According to r2SCAN, Ge2Pb9C5 (R3m) has a volume of 22 Å³ per atom. At the PET-MAD-S 1.6 (machine-learned potential) level, Ag3 Ru4 (R-3m) (+2% isotropic strain within the (0001) plane) shows an energy relative to the unstrained cell of 16.95 meV/atom and a mean in-plane stress, positive in tension of 8.650 GPa. According to r2SCAN, Au1 Ir1 S4 (P2/m) (+2.25% biaxial strain in (001), no Poisson relaxation) has a hole mass (harmonic mean over directions) of 0.778 m_e, an energy relative to the unstrained cell of 12.39 meV/atom and a mean in-plane stress, positive in tension of 4.427 GPa. At the PBEsol level, Bi2 F8 Fe1 (C2/m) shows a volume of 14 Å³ per atom. According to rVV10, C4H3FeO4P (Cc) has a volume of 13 Å³ per atom. As measured, it has a volume of 14.06 Å³/atom (123 K, diffraction). According to PBEsol, ZrRuOsAl (F-43m) (on the lattice of ZrRuFeAl) has a bulk modulus of 287 GPa. According to r2SCAN, Co6 Ta5 W1 (Immm) has a density of 14.49 g/cm³, a mean distance to the nearest neighbour of 2.514 Å, a lattice constant a of 4.212 Å, a lattice constant b of 6.530 Å, a lattice constant c of 12.02 Å and a mean distance from the Co site to its 8 nearest neighbours of 2.633 Å. According to PBEsol, BaPdBN (P4/nmm) has a formation energy of -0.9 eV per atom. At the r2SCAN level, indium bismuthide (InBi) (P4/nmm) (+2.4% isotropic strain within the (110) plane) shows a volume of 32 Å³ per atom. As measured, unstrained InBi (P4/nmm) has a volume of 29.88 Å³/atom (diffraction). At the SevenNet-0 (machine-learned potential) level, C4 Hf5 Se1 (R-3m) shows a volume of 14 Å³ per atom. According to PET-OMAD-S (machine-learned potential), S6 Se1 Ta2 Te1 Ti2 (Cm) has a shear modulus (Hill average) of 24.01 GPa, a Young's modulus (Hill average) of 56.93 GPa, a Poisson's ratio (Hill average) of 0.186, a longitudinal speed of sound in a polycrystal of 3.248 km/s, a transverse speed of sound in a polycrystal of 2.018 km/s and an elastic Debye temperature of 243.6 K. According to r2SCAN, magnesium aluminum oxide spinel (-1.5% biaxial strain in (110), no Poisson relaxation) has a hole mass (harmonic mean over directions) of 2.076 m_e, an energy relative to the unstrained cell of 7.148 meV/atom and a mean in-plane stress, positive in tension of -7.904 GPa. At the PBEsol level, LuHfNO2 (Imma) shows a volume of 13 Å³ per atom. At the HSE06 level, Na2 Se4 Sn1 Zn1 (I-42m) (under 2 GPa) shows a calculated band gap of 2.5 eV. At the HSE06+D3 level, xenon (Xe) (P63/mmc) (under 3 GPa) shows a lattice constant a of 4.006 Å, a lattice constant c of 6.542 Å, a density of 4.796 g/cm³, a mean distance to the nearest neighbour of 4.006 Å, a shortest distance from Xe to its first shell of neighbours of 4.006 Å and a longest distance from Xe to its first shell of neighbours of 4.006 Å. Measurements on Xe (P63/mmc) find a = 4.34 Å (film, 26 K). Measurements on Xe (solid, Fm-3m) at ambient pressure find a density of 3.6 g/cm³. According to HSE06, C1 Co1 Ge1 Sc1 (Pmc21) has a volume of 14 Å³ per atom. According to PBEsol, Ga1 Li1 Ni1 Pt1 (F-43m) (remark: without LO-TO splitting) has a highest zone-center phonon of 465 cm⁻¹. According to SCAN, Ba2 Ca1 Sr1 Te4 (P2/m) has a volume of 39 Å³ per atom. According to LDA, C16H12Te2 (P21/c) (remark: doubtful) has an electron effective mass of 9.14 electron masses. At the PBEsol level, lithium carbodiimide (Li2CN2) (I4/mmm) shows a hole mass (harmonic mean over directions) of 1.107 m_e. According to SevenNet-l3i5 (machine-learned potential), Ca2 N1 P1 Pb1 (P4/mmm) has a lowest optical phonon at the zone centre (negative if imaginary) of -136.4 cm⁻¹. According to HSEsol, PdSe (P63/mmc) has a density of states within about 0.2 eV of the Fermi level of 0.263 states/eV per atom and a mean Fermi velocity of 5.994 10⁵ m/s. At the MGGAC level, Ca2RhZnO6 (C2/m) (at 2.5 GPa) shows a magnetic moment of 0.3 μB per atom. At the r2SCAN level, Zr3SnN (Cmcm) shows a formation energy of -1.2 eV per atom.